Q: What does r²SCAN give for M'-lutetium orthotantalate (+0.75% biaxial strain in the (010) plane)?
A: The harmonic mean of the directional hole effective masses is 1.681 m0, the optical transition energy (median) is 9.231 eV, the strain energy is 1.300 meV per atom and the average in-plane stress (tensile positive) is 2.762 GPa.

Q: What does HSE06+D3 give for P in R-3m?
A: The V/N is 28.5 Å³/atom.
Measurements on P (Cmce) find a volume of 19.03 Å³/atom (293 K, diffraction).

Task: estimate the PET-OMAD-S+D3(BJ) (machine-learned potential) result for MgHg3Se3Te in P3m1, trigonal.
Answer: wavenumber of the lowest-lying optical phonon at the Brillouin zone centre (negative if imaginary) 14.17 cm-1

Q: What does evGW0@r²SCAN give for In2Al2BP5 in Cm, monoclinic?
A: The calculated min. direct gap is 1.615 eV.